Simulation summary

When ScCuOSe (R-3m) (on the lattice of ScCuOS) is calculated with hybrid DFT (HSE06), the computed band gap is 1.9 eV. We ran LMBJ on Ca2OsBiO6 (R-3) and found that its computed band gap is 1.7 eV. We ran SCAN on trigonal LaBiCu2O4 (P-3m1, no. 164) (on the lattice of LaYCu2O4) and found that its computed band gap is 1.2 eV. We ran hybrid DFT (HSE06) on orthorhombic Cr2OSBr2 (Pmmn, no. 59) and found that its computed band gap is 2.2 eV. We ran hybrid DFT (HSE06) on rhombohedral KRhCl6 (R-3, no. 148) (remark: doubtful: a missing or small moment may come from starting with too little spin, or none) and found that its computed band gap is 0.0 eV. When orthorhombic Cd4OS3 (Pmn21, no. 31) is calculated with DFT (r2SCAN), the computed band gap is 1.1 eV. We ran DFT (PBEsol) on W2CoPt4Cu (P4/mmm) and found that its computed band gap is 0.0 eV. We ran evGW@r2SCAN on orthorhombic YAuOS (Cmme, no. 67) (+2% biaxial strain in the (001) plane) and found that its computed band gap is 1.1 eV. When hexagonal Ti3Cu2In3 (P-62m, no. 189) (-0.8% biaxial strain in the (0001) plane) is calculated with DFT (r2SCAN), the computed band gap is 0.0 eV. When MnCo4Pt (P2/m) is calculated with vdW-DF-cx, the computed band gap is 0.0 eV. When monoclinic UCu2P2O10 (C2/m, no. 12) (+3% biaxial strain in the (010) plane, other dimensions held) is calculated with DFT (PBEsol), the computed band gap is 0.5 eV. When monoclinic BiBr2I (C2/m, no. 12) is calculated with DD-RSH-CAM, the computed band gap is 3.9 eV. When FeNiAs (P-62m) is calculated with WC (remark: not the ground state), the computed band gap is 0.0 eV. When monoclinic In2TiSe3 (P21/m, no. 11) is calculated with DFT-LDA, the computed band gap is 0.0 eV. We ran PBEsol+DMFT on Fe5Pt6Ni (Cmmm) and found that its computed band gap is 0.0 eV. When rhombohedral Pb4CdS3Se2 (R3m, no. 160) is calculated with hybrid DFT (HSE06), the computed band gap is 1.0 eV. When NaLiHfF6 (P312) is calculated with hybrid DFT (HSE06), the computed band gap is 10.1 eV. When monoclinic RbTe3 (C2/m, no. 12) is calculated with OFR2, the computed band gap is 0.0 eV. We ran hybrid DFT (HSE06) on triclinic TaVSn2Se8 (P-1, no. 2) and found that its computed band gap is 0.0 eV. We ran DFT (PBEsol) on tetragonal Fe5CoPd2Ni2 (P4/mmm, no. 123) (+2% biaxial strain in the (001) plane) and found that its computed band gap is 0.0 eV. When monoclinic TiSn3S6Se2 (C2, no. 5) (at 0.5 GPa) is calculated with DFT (PBEsol), the computed band gap is 0.0 eV. When FeSi2 (P6/mmm) is calculated with r2SCAN+rVV10, the computed band gap is 0.0 eV. Experiment gives FeSi2 (β, Cmce) a band gap of 0.83 eV (single crystal, indirect, p-type, extrapolated to 0 K, exciton binding energy of 12.6 meV assumed, optical absorption). When trigonal VZr3Se5Te3 (P3m1, no. 156) is calculated with r2SCAN+rVV10, the computed band gap is 0.0 eV. We ran HSE06+D3(BJ) on trigonal ordered SnSSe0.25Te0.75 (P3m1, no. 156) (+1% biaxial strain in the (0001) plane) and found that its computed band gap is 0.0 eV. When gamma-TeO2 (P212121) (-1% uniaxial strain along [001]) is calculated with SG4, the computed band gap is 2.9 eV. As measured, unstrained TeO2 (P41212) has a band gap of 3.58 eV (powder, 295 K, diffuse reflectance). When rutile SnO2 is calculated with GW (G₀W₀@PBEsol), the computed band gap is 2.7 eV. As measured, it has a band gap of 3.6 eV (bulk). When hexagonal FeN3O3Br (P63mc, no. 186) is calculated with HSE06+D3, the computed band gap is 2.5 eV. When rhombohedral SbBSe (R-3m, no. 166) (+1.5% biaxial strain in the (0001) plane) is calculated with DFT-LDA, the computed band gap is 0.0 eV. We ran DD-RSH-CAM on C34H26 (P-1) (at 0.5 GPa) and found that its computed band gap is 3.1 eV. When orthorhombic Nb3W3Mo2 (Cmm2, no. 35) is calculated with hybrid DFT (HSE06), the computed band gap is 0.0 eV. When trigonal MgHfN2 (P3m1, no. 156) (-1.5% biaxial strain in the (11-20) plane, other dimensions held) is calculated with hybrid DFT (HSE06), the computed band gap is 3.5 eV. When tetragonal Fe3Al (I4/mmm, no. 139) (no spin) is calculated with DFT (PBEsol), the computed band gap is 0.0 eV. In experiments on Fe3Al (Fm-3m), the band gap is 0 eV (metallic, no gap).